TiCoPtGa (I-4m2), (100) surface, 7.7 Å film
functional: LDA
E$_{vac}$ − E$_F$: 4.24 eV

ordered Sc$_{0.25}$In$_{0.375}$Ga$_{0.375}$N (Cm), In$_{Ga}^{×}$ (site 2 of 3), 32-atom cell
functional: HSE12s
calculated largest E$_g$ near the Fermi energy: 2.371 eV
calculated energy gap between occupied and unoccupied states: 2.371 eV

La$_2$TaIr$_3$Si$_4$ (P$\bar{4}$m2), Nb$_{Ta}$, 1 in 4
functional: MS1
electronic DOS in a window of about ±0.4 eV centered on the Fermi energy: 0.572 states/eV per atom

V$_7$Al (R$\bar{3}$m)
functional: PBEsol
electronic DOS in a window of about ±0.4 eV centered on the Fermi energy: 1.316 states/eV per atom

K$_2$CaSnO$_4$ (P2/m), Ca$_{Sn}^{×}$, 32-atom cell
functional: TASK
net μ$_{spin}$ per cell: 2 Bohr magnetons
maximum spin magnetic moment on a single atom: 0.375 Bohr magnetons

AuAsTe(100) surface (C2/m), 11.9 Å film
functional: HSE06
calculated bandgap: 0.00 eV

Ca$_6$NbO$_8$ (I4/mmm), C$_{i}^{×}$, 30-atom cell
functional: r²SCAN
max. displacement of host atoms: 1.237 Å

CoPd$_3$ (P6$_3$/mmc)
functional: r2SCAN-L
magnetization M: 0.77 μB/atom
measured: CoPd3 (phase not stated): saturation moment per atom 0.84 μB

LiLuS$_2$(101) surface (I4$_1$/amd), 9.5 Å film
functional: PBEsol
IP: 5.79 eV

HfNi2Ga (Fm-3m)
functional: r²SCAN
a-axis length: 6.015 Å
volumetric mass density: 11.16 g/cc
average nearest-neighbor distance: 2.604 Å
minimum interatomic distance: 2.604 Å
measured: a = 6.045 Å (diffraction)

CrPt$_2$ (Fmmm), V$_{Pt}^{×}$, 36-atom cell
functional: r2SCAN+rVV10
electronic DOS in a window of about ±0.4 eV centered on the Fermi energy: 0.663 states/eV per atom
spin polarization ratio near the Fermi energy: 0.76 %
net μ$_{spin}$ per cell: 0.220 Bohr magnetons
maximum spin magnetic moment on a single atom: 3.034 Bohr magnetons

MgRuPb$_2$O$_6$ (C2/m), Sb$_{Pb}$, 1 in 6
functional: PBEsol+DMFT
largest screened d-shell local moment in the paramagnetic phase: 1.866 Bohr magnetons
largest instantaneous d-shell magnetic moment: 2.342 Bohr magnetons

MgScAu$_2$ (Fm$\bar{3}$m), V$_{Mg}^{×}$, 64-atom cell
functional: r²SCAN
electronic DOS in a window of about ±0.4 eV centered on the Fermi energy: 0.505 states/eV per atom

NbCoAl$_5$ (P4/mmm), Fe$_{Co}$, 1 in 4
functional: r²SCAN
a-axis length: 4.038 Å
unit cell dimension c: 6.531 Å
average distance from the dopant site to its 8 nearest neighbors: 2.390 Å
relative change in mean atomic volume: 0.131 %

Zr$_4$ZnC$_2$Bi (P$\bar{6}$m2)
functional: PBEsol
electronic DOS in a window of about ±0.4 eV centered on the Fermi energy: 0.576 states/eV per atom

Rh$_3$Co (P6$_3$/mmc), Pt$_{Rh}$, 1 in 18
functional: r²SCAN
remark: doubtful: two programs disagree under PBEsol
substitutional energy: -0.20 eV